DFT results

At the PBEsol level, PdPtGeSi (Pmn21) (remark: without LO-TO splitting) shows a highest-frequency Γ mode without LO–TO splitting of 390 1/cm.
At the PBEsol level, CuNb (P4/mmm) shows a θD from the mean sound velocity of 356.4 K.
According to PBEsol, tetragonal rutile vanadium dioxide (+1.5% biaxial strain in the (110) plane) has an average volume per atom of 9.8 Å^3/atom. When unstrained VO2 (P42/mnm) is measured, the volume is 9.77 Å³/atom (diffraction).
At the LDA level, RuInAs (P-62m) shows an average volume per atom of 17.0 Å^3/atom.
At the PBEsol level, InYAgNaI6 (R3) shows a compression modulus of 18 GPa.
According to r2SCAN, MgGeAs2O8 (C2/m) (on the lattice of MgGeP2O8) has an average nearest-neighbor distance ⟨dNN⟩ of 1.706 Å and an average of the 4 shortest interatomic distances from the As site of 1.678 Å.
At the PBEsol level, Al2InN3 (Imm2) (+3.6% biaxial strain in the (001) plane) shows an E_strain of 19.41 meV per atom and an avg. in-plane stress (+ = tension) of 6.989 GPa.
According to SevenNet-0 (machine-learned potential), AlTi7N2 (Fm-3m) has a ΔEf of -0.88 eV/atom.
At the r2SCAN level, AlNi2 (Fd-3m) (on the lattice of Ni2In) shows a D(E) averaged from about 0.2 eV below to about 0.2 eV above EF of 1.158 states/eV per atom, a spin polarization near EF of -45.68 % and a maximum local spin moment of 0.284 μB.
At the LDA level, Na3Tl2InO6 (C2/m) shows a hole effective mass mh* harmonically averaged over directions of 1.250 mₑ.
According to r2SCAN, Al4Ti2Sc (I4/mmm) has a ΔEf of -0.45 eV/atom.
At the HSE06 level, SnRh2Ba (R-3m) (-1.5% uniaxial strain along [0001]) shows a calculated band gap of 0.00 eV.
At the HSE06+D3(BJ) level, LaIBr2 (Cmc21) (+1% uniaxial strain along [100]) shows a lowest optical-branch frequency at the BZ center (negative for an imaginary mode) of 51.38 1/cm.
According to HSE06, Zn5HgSe6 (P3m1) (on the lattice of HgZn5S6) has a calculated band gap of 1.72 eV.
According to HSE12s, PbPtF6 (R-3) (remark: doubtful: it relaxed to a cell whose proportions differ from the given one's by over 8%) has a calculated minimum direct band gap of 4.990 eV.
At the r2SCAN+SOC level, Ni4Nb4SiGe3 (I4mm) (+1.5% uniaxial strain along [110]) shows a D(E) averaged from about 0.4 eV below to about 0.4 eV above EF of 0.698 states/eV per atom, an E_strain of 1.765 meV per atom and an axial stress under uniaxial loading (tensile positive) of 2.681 GPa.